Within DD-r2SCANH, ScSF (P42/mmc) is found to have a calculated band gap of 3.14 eV.
BaMo6O12 (R-3) was studied in HSE06, where its calculated least direct gap equals 2.53 eV.
Within r2SCAN, Sc8Ti7N14 (C2/m) is found to have a density of 4.73 g/cm³, an energy above competing phases of 9 meV/atom, a cohesive energy of 6.59 eV/atom and a states at Fermi level of 0.20 per eV per atom.
The (21-30) surface of CaNi3B2 (P6/mmm) (spin polarization neglected) was studied in PBEsol, where its surface energy equals 1.89 J/m2.
In the lab, TiO2 (anatase, I41/amd) shows a smallest direct gap of 3.98 eV (experiment quoted from earlier work). Within r2SCAN, TiO2 (Pnma) is found to have a calculated least direct gap of 2.93 eV.
Within r2SCAN, Mn5AlB6 (Pmmm) is found to have a shear modulus of 151 GPa and a Young's modulus of 344 GPa.
brucite Mg(OH)2 (P-3m1) was studied in G0W0@r2SCAN, where its least direct gap by G0W0 from r2SCAN equals 8.37 eV and its excess of the least direct gap over the band gap by G0W0 from r2SCAN equals 0.00 eV.
Cd5(SH)2S3Br2 (P21/m) was studied in HSE06+D3, where its formation energy equals -0.65 eV/atom.
CsNaAgSeCl (Cmc21) was studied in r2SCAN+rVV10, where its formation energy equals -1.31 eV/atom.
Zn11Se10Cl2 (P-4m2) was studied in r2SCAN+rVV10, where its magnetic moment equals 0.00 μB/atom.
Within HSE06, Cu6AuGa3Al4O14 (R3) is found to have a calculated band gap of 2.88 eV.
Ti3C2O2 (R-3m) was studied in r2SCAN, where its calculated band gap equals 0.00 eV.
CuBe4AlO6 (P63/mmc) was studied in r2SCAN+U, where its formation energy equals -2.82 eV/atom.
Mn8Ru6Si4Bi5 (Cmmm) was studied in r2SCAN, where its magnetic moment equals 0.00 μB/atom.
Within HSE06, CaY7Si3O16(AsO4) (P1) is found to have a calculated least direct gap of 5.94 eV and a calculated band gap with spin-orbit coupling of 5.94 eV.
Within r2SCAN+rVV10, against HSE06's band edges, S on Cl's site in Cs2HfCl6 (Fm-3m) is found to have a defect's donor level, below the conduction-band bottom of 3.82 eV, a defect's acceptor level, above the valence-band top of 2.65 eV, a defect's deepest level, from the nearer band edge of 2.65 eV, a peak energy of the acceptor's emission of 1.77 eV and a defect's classical barrier to capture of 0.70 eV.
Within r2SCAN, Co4Al3Ge (Im-3m) is found to have a formation energy of -0.41 eV/atom.
GaSnI3 (R-3) was studied in r2SCAN+rVV10, where its volume equals 40.0 Å³/atom.
Within r2SCAN, W6Re2PtC7 (P-6m2) is found to have a calculated band gap of 0.00 eV.
Within r2SCAN, the (10-2) surface of CaLuSi2 (P21/m) is found to have a work function of 3.50 eV.
Within r2SCAN, the (001) surface of NiZr2N3 (P21/m) (remark: may be polar) is found to have a surface energy of 1.34 J/m2.
NaTlTa2O7 (Imma) was studied in r2SCAN+rVV10, where its magnetic moment equals 0.00 μB/atom.
Mg6SbAsN2 (Pmma) (face: (0 0 1), atoms: as cut) was studied in a search for surface states (r2SCAN+rVV10), where its calculated gap at the face equals 0.00 eV.
Within r2SCAN, the (10-10) surface of K3Pd8Hg (P3m1) is found to have a surface energy of 0.62 J/m2.